Calculated properties

Crystal & Space group & System & Theory & Remark & Result & experimental value \\
\hline
HfTiSi2 & - & (010) film, about 10 Å thick (on the ordered crystal's own axes), with Zr for the outermost Hf & PBE & - & vacuum work function 3.73 eV & - \\
GeCSi$_6$ & Pm, monoclinic & - & PBE & - & volume 17.9 A^3/atom & - \\
beta-MgPd3 & Pm-3m & neutral Pd-on-Mg antisite, 32-atom cell, Pd-rich & PET-OMat-S (machine-learned potential) & - & E$_f$ -0.24 eV & - \\
lithium metagermanate (Li$_2$GeO$_3$) & Cmc2$_1$, orthorhombic & (100) facet, 14.4 Å thin film & WC & - & IP 6.05 eV & - \\
SnGeBi2Sb2Te8 & Cm & - & HSE06@PBE & doubtful: the step to a band edge, which was taken from another method's bands, may not hold here & theoretical bandgap 0.25 eV & - \\
InBTeF$_4$ & F$\bar{4}$3m, cubic & arsenic on the tellurium site, 1 out of 4 & PET-MAD-S 1.6 (machine-learned potential) & - & energy of substitution 1.53 eV & - \\
half-Heusler yttrium platinum bismuth & - & antimony on the bismuth site, 1 out of 8 & B3LYP & - & theoretical largest E$_g$ near the Fermi energy 0.490 eV; theoretical electronic gap between occupied and empty levels 0.490 eV & - \\
TaNbO$_5$ & Pmm2, orthorhombic & - & HSE06@PBE & - & theoretical largest E$_g$ near the Fermi energy 3.526 eV; theoretical electronic gap between occupied and empty levels 3.526 eV & - \\
AlCdZr$_2$Ni$_4$In$_2$ & Amm2, orthorhombic & - & PBE & doubtful: it includes the strain energy of another functional's geometry & energy relative to the composition-weighted average of CdZrNi$_2$In and AlZrNi$_2$In in their Cmmm forms 2.441 meV atom⁻¹ & - \\
scheelite-type YAsO4 & I41/a & - & r2SCAN & - & theoretical bandgap 4.76 eV & - \\
ordered Cd$_{0.5}$Zn$_{0.5}$Cl$_2$ & C2/m, monoclinic & free-standing 2D crystal, thickness of 3 layers & PBE+D3(BJ) & - & IP 7.79 eV & - \\
LaIrGe3 & I4mm & (100) surface, 8.9 Å film & revPBE & - & theoretical bandgap 0.00 eV & bulk LaIrGe3 (I4mm): band gap = 0 eV (a metal, no gap) \\
HfZr3O8 & Immm & neutral O vacancy (site 3 of 3), 24-atom cell, from the pure elements & SevenNet-l3i5 (machine-learned potential) & - & E$_f$ 6.68 eV & - \\
Cu2Sb-type manganese aluminum germanide & - & (001) facet, 11.7 Å thin film & PBEsol & - & surface energy per unit area 1.47 J/m2 & - \\
Zr$_3$GeO$_8$ & I$\bar{4}$2m, tetragonal & - & PBE & - & theoretical largest E$_g$ near the Fermi energy 4.028 eV; theoretical electronic gap between occupied and empty levels 4.028 eV & - \\
Zn$_3$SSe$_2$ & R3, rhombohedral & - & r2SCAN & - & volume 21.6 A^3/atom & - \\